DFT results

Ag2CoGeSe4 (Pmn21) (spins parallel) was studied in rev-vdW-DF2, where its average DOS within approximately ±0.4 eV of the Fermi level equals 0.482 states/eV per atom, its spin polarization P close to the Fermi level equals -43.11 % and its largest on-site spin moment equals 1.964 μ_B.
Within r2SCAN meta-GGA, strontium copper oxide (Sr<sub>2</sub>Cu<sub>2</sub>O<sub>5</sub>) (Pbam, orthorhombic) (-1% uniaxial strain along [001]) is found to have a unit cell dimension a of 5.495 Å, a length of lattice vector b of 10.93 Å, a length of lattice vector c of 3.666 Å, a ρ of 5.766 g/cc, a mean nearest-neighbour distance of 2.020 Å and a smallest first-neighbour distance of oxygen of 1.843 Å. When Sr2Cu2O5 (Pbam) is measured, a = 5.424, b = 10.837, c = 3.731 Å (powder X-ray diffraction, on the paper's own axes).
the Y-Pd-Mg compound YPd<sub>2</sub>Mg<sub>3</sub> (P6/mmm, hexagonal) (on the lattice of YNi2Mg3) was studied in r2SCAN-L, where its average DOS within approximately ±0.2 eV of the Fermi level equals 0.568 states/eV per atom.
sodium bismuth hafnium oxide (NaBiHf<sub>2</sub>O<sub>6</sub>) (C2/m, monoclinic) was studied in ωB97X, where its calculated minimum vertical band gap equals 8.889 eV.
Within PET-OMAD-S (machine-learned potential), the Mo-Ir-Rh-Al compound Mo<sub>4</sub>IrRhAl<sub>6</sub> (P-3m1, trigonal) is found to have a G<sub>Hill</sub> of 125.8 GPa, an isotropic Young's modulus in the Voigt–Reuss–Hill (VRH) scheme of 311.3 GPa, a C11 of 372.1 GPa, a C12 of 77.29 GPa, a C13 of 126.0 GPa and a C33 of 382.4 GPa.
the Li-Ga compound Li<sub>3</sub>Ga (Fm-3m, cubic) was studied in r2SCAN meta-GGA, where its ΔH<sub>f</sub> equals -0.23 eV/atom.
Within DFT (PBEsol), TaSiC<sub>2</sub> (P-4m2, tetragonal) (on the lattice of TiSiC2) is found to have a calculated bandgap energy of 0.00 eV.
Within DFT (PBEsol), K<sub>2</sub>LiAg<sub>3</sub>V<sub>2</sub>O<sub>8</sub> (P-4, tetragonal) (-2% biaxial strain in the (001) plane) is found to have a V/N of 14.4 Å^3/atom.
potassium gold silver telluride (K<sub>2</sub>AuAgTe<sub>2</sub>) (C2/m, monoclinic) was studied in DFT (PBEsol), where its conduction-band effective mass equals 0.33 m₀.
the Au-Sn compound AuSn (P6/mmm, hexagonal) was studied in SCAN+rVV10 (remark: doubtful), where its average DOS within approximately ±0.2 eV of the Fermi level equals 0.482 states/eV per atom.
CrMn2Co (Fm-3m) (+0.8% biaxial strain in the (110) plane) was studied in DFT-LDA (remark: doubtful), where its net magnetization equals 1.16 μB per atom.
Within DFT (PBEsol), niobium hafnium oxide (Nb<sub>3</sub>HfO<sub>8</sub>) (Pmmm, orthorhombic) is found to have a V/N of 11.9 Å^3/atom.
Within r2SCAN meta-GGA, Lu2AlNbO7 (Cm) (remark: doubtful) is found to have a conduction-band effective mass of 2.74 m₀.
Within r2SCAN meta-GGA, Mg<sub>2</sub>Cd<sub>8</sub>S<sub>6</sub>TeSe<sub>3</sub> (Pm, monoclinic) (at 2 GPa) is found to have a unit cell dimension a of 7.252 Å, a length of lattice vector b of 4.195 Å, a length of lattice vector c of 17.25 Å, a ρ of 4.808 g/cc, a mean nearest-neighbour distance of 2.532 Å and a smallest first-neighbour distance of selenium of 2.508 Å.
Within PBEsol+DMFT, strontium iron aluminum selenide (SrFeAlSe<sub>4</sub>) (P4/nbm, tetragonal) (at 2 GPa) is found to have a calculated bandgap energy of 0.00 eV.
Within DFT (PBEsol), the Co-Ni-Pt compound Co<sub>2</sub>NiPt<sub>3</sub> (P3m1, trigonal) is found to have an average DOS within approximately ±0.2 eV of the Fermi level of 1.145 states/eV per atom, a spin polarization P close to the Fermi level of -64.29 %, a largest on-site spin moment of 1.949 μ_B and a M<sub>orb</sub> for the most magnetic atomic species of 0.086 μ_B.
the Ru-Co-Pd compound Ru<sub>2</sub>Co<sub>3</sub>Pd<sub>2</sub> (C2/m, monoclinic) was studied in DFT (PBEsol), where its net magnetization equals 0.70 μB per atom.
Within DFT (PBEsol), Pr2Fe2O3Se2 (I4/mmm) is found to have a unit cell dimension a of 3.938 Å, a length of lattice vector c of 17.91 Å, a ρ of 7.170 g/cc, a mean nearest-neighbour distance of 2.267 Å, a smallest first-neighbour distance of praseodymium of 2.305 Å and a largest Pr–ligand distance in the first coordination shell of 2.305 Å. As measured, it has a = 4.045 Å.
lanthanum platinum oxide (La<sub>4</sub>PtO<sub>8</sub>) (Cmmm, orthorhombic) was studied in DFT (PBEsol), where its conduction-band effective mass equals 0.58 m₀.
Within OFR2, SbOBr (antimony oxybromide) (P4/nmm, tetragonal) (+4.5% biaxial strain in the (001) plane) is found to have a reciprocal of the direction-averaged inverse hole effective mass of 0.898 m₀.
Within BEEF-vdW, the W-V compound WV<sub>4</sub> (I4/m, tetragonal) (on the lattice of WCr4) is found to have an average DOS within approximately ±0.2 eV of the Fermi level of 1.225 states/eV per atom.
Within TPSS, D019 Ti<sub>3</sub>Sn (+1.5% uniaxial strain along [0001]) (remark: doubtful: the average over energy may be far from the value at the Fermi level itself, and can even change the other way) is found to have an average DOS within approximately ±0.2 eV of the Fermi level of 1.127 states/eV per atom.
Pb<sub>2</sub>FeTaO<sub>6</sub> (lead iron tantalate) (Pmm2, orthorhombic) (+2% uniaxial strain along [001]) was studied in r2SCAN meta-GGA (remark: not the ground state), where its unit cell dimension a equals 3.942 Å, its length of lattice vector b equals 8.000 Å, its length of lattice vector c equals 4.216 Å, its ρ equals 9.334 g/cc, its mean nearest-neighbour distance equals 2.013 Å and its smallest first-neighbour distance of lead equals 2.376 Å.
zirconium platinum selenide (ZrPt<sub>2</sub>Se<sub>6</sub>) (C2/m, monoclinic) was studied in rev-vdW-DF2 (remark: doubtful: the gap is so narrow that the bands may be inverted), where its reciprocal of the direction-averaged inverse hole effective mass equals 0.514 m₀.
barium sodium bismuth sulfide (BaNaBiS<sub>3</sub>) (P2<sub>1</sub>/m, monoclinic) was studied in r2SCAN meta-GGA, where its calculated minimum vertical band gap equals 1.616 eV.
Within DFT (PBEsol), magnesium cadmium telluride (MgCd<sub>2</sub>Te<sub>3</sub>) (C2, monoclinic) is found to have a calculated minimum vertical band gap of 0.716 eV.
Within PET-OMat-S (machine-learned potential), lead magnesium sulfide (PbMg<sub>2</sub>S<sub>3</sub>) (P3m1, trigonal) is found to have a V/N of 26.8 Å^3/atom.
Within GFN1-xTB (tight binding), WSe<sub>3</sub> (tungsten triselenide) (Pm-3m, cubic) is found to have an average DOS within approximately ±0.2 eV of the Fermi level of 0.664 states/eV per atom, a Fermi velocity averaged over the Fermi surface of 2.992 10⁵ m/s and a relative total energy (P4/mbm phase taken as zero) of 60.07 meV atom⁻¹.
Within r2SCAN meta-GGA, In3Ag2Co2Sb3 (P3m1) (on the lattice of In3Cu2Co2Sb3) is found to have an average DOS within approximately ±0.2 eV of the Fermi level of 0.413 states/eV per atom, a G<sub>Hill</sub> of 35.15 GPa, an isotropic Young's modulus in the Voigt–Reuss–Hill (VRH) scheme of 96.48 GPa, a C11 of 163.3 GPa, a C12 of 119.3 GPa and a C13 of 96.63 GPa.
Hf3GeO (Cmcm) was studied in r2SCAN meta-GGA, where its ρ equals 12.95 g/cc, its mean nearest-neighbour distance equals 2.357 Å, its unit cell dimension a equals 3.467 Å, its length of lattice vector b equals 10.97 Å, its length of lattice vector c equals 8.412 Å and its average Hf-site bond length (2 nearest neighbors) equals 2.300 Å.
Within r2SCAN meta-GGA, lanthanum copper oxide (LaCu<sub>2</sub>O<sub>4</sub>) (I4<sub>1</sub>/a, tetragonal) (remark: doubtful: the cell's symmetry or starting geometry may have kept it from a lower structure) is found to have an average DOS within approximately ±0.4 eV of the Fermi level of 0.215 states/eV per atom and a spin polarization P close to the Fermi level of 79.84 %.
Within TASK, CO<sub>2</sub> (carbon dioxide) (P4<sub>2</sub>/mnm, tetragonal) is found to have a conduction-band effective mass of 2.39 m₀.